DFT results

* Sr2Si3O8 (space group P21/c): HSE06 hybrid DFT calculated least direct gap 6.29 eV, calculated band gap with spin-orbit coupling 6.29 eV, density 3.46 g/cm³, energy above competing phases 23 meV/atom
* GeSiS3 (space group P21): r2SCAN+rVV10 calculated least direct gap 1.96 eV
* Sc2S3-type Lu2Se3: HSE06 hybrid DFT calculated least direct gap 2.09 eV
* K12BiNb3O16 (space group R3m): HSE06 hybrid DFT calculated least direct gap 3.57 eV
* Th2CdZnAs2N2 (space group P2/m): HSE06 hybrid DFT calculated least direct gap 1.39 eV, calculated band gap with spin-orbit coupling 1.13 eV
* Al2SnS4 (space group P4/n): r2SCAN+rVV10 calculated least direct gap 1.57 eV
* HfZrSi2O8 (space group I-4m2): r2SCAN meta-GGA calculated least direct gap 5.66 eV
* HgBeTe2 (space group P42/m): r2SCAN+rVV10 calculated least direct gap 1.68 eV
* GdGaTiO5 (space group Pbam): r2SCAN+U calculated least direct gap 4.01 eV
* AlAsS3 (space group C2/m): HSE06 hybrid DFT calculated least direct gap 2.01 eV, calculated band gap with spin-orbit coupling 1.98 eV
* BeZrN2 (space group P3m1): HSEsol calculated least direct gap 3.61 eV, calculated band gap with spin-orbit coupling 2.99 eV, density 5.14 g/cm³, energy above competing phases 195 meV/atom
* Ca9As2Se6 (space group Cmcm): HSE06 hybrid DFT calculated least direct gap 2.09 eV, calculated band gap with spin-orbit coupling 1.98 eV
* Ba3In2O5Cl2 (space group I4/mmm): HSE06 hybrid DFT calculated least direct gap 3.97 eV, calculated band gap with spin-orbit coupling 3.01 eV
* ordered Ge0.7Si0.3O2 (space group Cmmm): HSE06 hybrid DFT calculated least direct gap 4.60 eV
* ordered GeTe0.75S0.25 (space group P2/c): HSE06 hybrid DFT calculated least direct gap 0.75 eV, calculated band gap with spin-orbit coupling 0.64 eV
* HgAl2F6 (space group Fd-3m): r2SCAN meta-GGA calculated least direct gap 4.86 eV
* SrPb6Cu2S8 (space group C222): HSE06 hybrid DFT calculated least direct gap 1.36 eV
* LiBaAl3N4 (space group P42/m): HSEsol calculated least direct gap 3.56 eV, density 4.41 g/cm³, energy above competing phases 25 meV/atom
* Ti2Ru4SnSi (space group I41/amd): HSE06 hybrid DFT calculated least direct gap 0.77 eV, calculated band gap with spin-orbit coupling 0.77 eV
* orthorhombic SmInO3: HSE06 hybrid DFT (remark: 4f levels left out) calculated least direct gap 4.25 eV, calculated band gap with spin-orbit coupling 4.25 eV [measured: band gap 4.12 eV (orthorhombic perovskite, ceramic, diffuse reflectance spectroscopy)]
* ordered Mg0.75Cd0.25Te (space group P-4m2): HSEsol calculated least direct gap 2.70 eV, calculated band gap with spin-orbit coupling 2.41 eV, density 4.32 g/cm³, energy above competing phases 3 meV/atom [measured: Mg0.75Cd0.25Te (alloy, F-43m): band gap 2.8 eV (film)]
* CsAgI2 (space group Pcca): HSE06 hybrid DFT calculated least direct gap 3.06 eV, calculated band gap with spin-orbit coupling 3.02 eV
* TlLaTe2 (space group R-3m): HSE06 hybrid DFT calculated least direct gap 2.18 eV, calculated band gap with spin-orbit coupling 1.23 eV
* ZnGeO3 (space group C2/c): HSE06 hybrid DFT calculated least direct gap 4.03 eV, calculated band gap with spin-orbit coupling 3.87 eV